We ran HSE06 on YIn(BO3)2 (R-3) and found that its calculated band gap Eg is 5.82 eV.
We ran HSE06 on AgCuCdSiS4 (I-4) and found that its calculated band gap Eg is 2.12 eV.
When K2Ni3F8 (C2/m) is calculated with r2SCAN+U, the calculated band gap Eg is 4.88 eV.
When MgCr2O4 (Fd-3m) is calculated with r2SCAN+U+rVV10, the calculated band gap Eg is 3.24 eV. In experiments on MgCr2O4 (Fd-3m), the band gap is 3.47 eV (nanostructure, UV-vis absorbance).